Computed values

ScPd2Zn3 (P6/mmm) was studied in HSEsol, where its B0 equals 128 GPa.

SrRuO3 (R-3m) was studied in SevenNet-0 (machine-learned potential), where its B0 equals 110 GPa. Experiment gives SrRuO3 (orthorhombic perovskite, Pnma) a bulk modulus of 192 GPa (powder, 300 K, high-pressure XRD equation of state).